DFT results

monoclinic ordered YTa₀.₅Nb₀.₅O₄ (No. 5) by LAK (remark: doubtful: it includes the strain energy of another functional's geometry) → ΔHf -3.57 eV/atom
Ga2ScAs3 (Cm) by DFT (PBE) → ΔHf -0.46 eV/atom
Mn3Co3AsSb2 (P-62m) by DFT (LDA) (remark: doubtful: it includes the strain energy of another functional's geometry) → ΔHf 0.07 eV/atom
monoclinic Al6 As3 P1 Sb2 (No. 8) by DFT (PBEsol) (remark: doubtful: it includes the strain energy of another functional's geometry) → ΔHf -0.34 eV/atom
monoclinic Ga₂S₃ (No. 9) by DFT (PBEsol) → ΔHf -0.68 eV/atom [measured: formation enthalpy = -516.3 kJ/mol (298 K)]
monoclinic indium gallium aluminum phosphide (InGa₂Al₃P₆) (No. 8) by PET-MAD-S 1.6 (machine-learned potential) → ΔHf -0.60 eV/atom
orthorhombic barium chloride (BaCl₂) (No. 62) by DFT (PBE) (remark: doubtful: it includes the strain energy of another functional's geometry) → ΔHf -2.54 eV/atom [measured: formation enthalpy = -860 kJ/mol (standard enthalpy, from Born-Haber cycle data)]
monoclinic ordered InP₀.₇₅As₀.₁₂₅Sb₀.₁₂₅ (No. 8) by AM05 → ΔHf -0.18 eV/atom
BiSbTe3 (P2/m), sheet, 1 layer by r²SCAN+D4 (remark: doubtful: it includes the strain energy of another functional's geometry) → ΔHf -0.15 eV/atom
monoclinic As1 Ca1 P2 (No. 12) by DFT (LDA) (remark: doubtful: it includes the strain energy of another functional's geometry) → ΔHf -0.61 eV/atom
rhombohedral As1 Ge2 V1 (No. 160) by rev-vdW-DF2 → ΔHf 0.10 eV/atom
Si2CO6 (C222) by DFT (PBEsol) → ΔHf -2.15 eV/atom
monoclinic titanium iridium silicide (TiIrSi₂) (No. 11) by PET-MAD-S 1.6 (machine-learned potential) → ΔHf -0.64 eV/atom
PtPdCo2Si2Ge2 (Pm) by DFT (PBE) → ΔHf -0.45 eV/atom
orthorhombic titanium platinum silicide (TiPtSi₂) (No. 31) by WC (remark: doubtful: it includes the strain energy of another functional's geometry) → ΔHf -0.66 eV/atom
orthorhombic titanium sulfide (TiS₂) (No. 29) by DFT (PBE) → ΔHf -1.12 eV/atom [measured: TiS2 (hexagonal, P-3m1): formation enthalpy = -407.1 kJ/mol (298 K)]
WMoO4 (Cmmm) by DFT (PBEsol) → ΔHf -2.01 eV/atom
Cs2SnBr3Cl3 (Fmm2) by DFT (LDA) → ΔHf -1.68 eV/atom
MnVInB2 (C2/m) by revTPSS (remark: doubtful: it includes the strain energy of another functional's geometry) → ΔHf -0.32 eV/atom
HfVSi (P4/nmm) by r²SCAN+rVV10 (remark: doubtful: it includes the strain energy of another functional's geometry) → ΔHf -0.80 eV/atom
LuScO3 (P3m1) by MACE-MPA-0 (machine-learned potential) → ΔHf -3.67 eV/atom
monoclinic Hf1 O12 Si3 Zr2 (No. 3) by DFT (r2SCAN) → ΔHf -3.21 eV/atom
cubic calcium silicide (Ca₂Si) (No. 225) by PET-OMAD-S (machine-learned potential) → ΔHf -0.47 eV/atom [measured: Ca2Si (Pnma): formation enthalpy = -168 kJ/mol (powder, 298 K, Knudsen effusion mass spectrometry and microbalance)]
tetragonal Ca1 O6 Pb1 Sr1 Ti1 (No. 82) by MACE-MPA-0 (machine-learned potential) → ΔHf -2.54 eV/atom
6R-PbI₂ (No. 166) by revPBE+D3(BJ) → ΔHf -0.98 eV/atom [measured: PbI2 (P-3m1): formation enthalpy = -175.5 kJ/mol (standard enthalpy quoted from a thermochemical table)]
orthorhombic cobalt platinum silicide (CoPtSi₂) (No. 26) by DFT (PBEsol) → ΔHf -0.73 eV/atom
Bi2Sb2Se3Te3 (Pm), sheet, 1 layer by PBE+D3(BJ) → ΔHf -0.16 eV/atom
monoclinic ordered Cd₀.₂₅Zn₀.₇₅O (No. 8) by PBE+D3(BJ) → ΔHf -1.34 eV/atom
ScGa3In2N6 (Pm) by DFT (PBEsol) → ΔHf -0.34 eV/atom
rhombohedral calcium zirconium sulfide (CaZrS₃) (No. 155) by WC → ΔHf -1.77 eV/atom
tetragonal ruthenium iridium silicide (RuIrSi₂) (No. 123) by DFT (PBEsol) → ΔHf -0.52 eV/atom
trigonal C2 Si1 Zr1 (No. 156) by MACE-MPA-0 (machine-learned potential) → ΔHf 0.02 eV/atom